First-principles data

Task: estimate the HSE03 result for τ-MnAl (P4/mmm) (-0.8% biaxial strain in the (110) plane).
Answer: computed E_gap 0.00 eV

Q: What does mTASK give for YBiO₄ (No. 13)?
A: The computed E_gap is 1.85 eV.

Q: What does DFT-HSE06 give for In3N2P (I-4m2)?
A: The computed E_gap is 0.00 eV.

Task: estimate the evGW0@r2SCAN result for magnesia (MgO) (No. 225) (uniaxial strain ε = -2% along [001]).
Answer: computed E_gap 8.28 eV
In the lab, unstrained MgO (magnesia, Fm-3m) shows a band gap of 7.8 eV.

Task: estimate the DFT-HSE06 result for diarsenic trioxide (As₂O₃) (No. 159) (P = 7.5 GPa).
Answer: computed E_gap 3.56 eV
Experimentally, As2O3 (phase not stated) at ambient pressure has a band gap of 4.0 eV (approximate value).

Q: What does DFT-r2SCAN give for GaAl₂N₃ (No. 71) (biaxial ε∥ = +1.5%, (010) plane)?
A: The computed E_gap is 3.30 eV.
Experiment gives GaAl2N3 (alloy, P63mc) a band gap of 4.87 eV (film, optical transmittance and reflectance).

Q: What does HISS give for Zr3AlC2 (P63/mmc) (on the lattice of Ti3AlC2)?
A: The computed E_gap is 0.00 eV.

Task: estimate the vdW-DF2 result for V4NiPd (P2/m).
Answer: computed E_gap 0.00 eV